{"formula": "hexagonal Ti-Ga compound Ti2Ga", "sg": "P6_3/mmc, No. 194", "xc": "r2SCAN meta-GGA", "volume [Å³ per atom]": 16.0, "measured": "volume = 16.15 Å³/atom (diffraction)"}
{"formula": "rhombohedral gold tin antimonide Au4SnSb", "sg": "R3, No. 146", "case": "at 6 GPa", "xc": "r2SCAN meta-GGA", "volume [Å³ per atom]": 19.7}
{"formula": "TaNbP2", "sg": "Imm2", "xc": "PET-OMAD-S (machine-learned potential)", "volume [Å³ per atom]": 15.5}
{"formula": "orthorhombic Pt-Ag-Cu-Al compound PtAgCuAl", "sg": "Pmmm, No. 47", "case": "+0.8% uniaxial strain along [010]", "xc": "SevenNet-l3i5 (machine-learned potential)", "volume [Å³ per atom]": 14.8}
{"formula": "tetragonal tin indium selenide SnIn2Se4", "sg": "I-4m2, No. 119", "xc": "PET-MAD-S 1.6 (machine-learned potential)", "volume [Å³ per atom]": 26.5}
{"formula": "tetragonal titanium tantalum carbide TiTaC2", "sg": "P4/mmm, No. 123", "case": "-1% uniaxial strain along [100]", "xc": "MACE-MPA-0 (machine-learned potential)", "volume [Å³ per atom]": 10.6}
{"formula": "orthorhombic Hf4CN3", "sg": "Cmmm, No. 65", "xc": "DFT (PBE)", "volume [Å³ per atom]": 12.0}
{"formula": "trigonal HgZn5SeTe5", "sg": "P3m1, No. 156", "xc": "Stillinger-Weber (force field)", "volume [Å³ per atom]": 28.2}
{"formula": "orthorhombic copper indium gallium oxide Cu2InGaO4", "sg": "Pmma, No. 51", "case": "+1.5% uniaxial strain along [001]", "xc": "DFT (PBE)", "volume [Å³ per atom]": 13.0}
{"formula": "trigonal Si6CGe5", "sg": "P3m1, No. 156", "case": "-3% biaxial strain in the (0001) plane", "xc": "PET-MAD-S 1.6 (machine-learned potential)", "volume [Å³ per atom]": 18.5}
{"formula": "rhombohedral magnesium silicon nitride (MgSiN2)", "sg": "R-3m, No. 166", "xc": "MACE-MPA-0+D3(BJ) (machine-learned potential)", "volume [Å³ per atom]": 8.4}
{"formula": "monoclinic TiC3O8", "sg": "C2/m, No. 12", "xc": "MACE-MPA-0 (machine-learned potential)", "volume [Å³ per atom]": 9.8}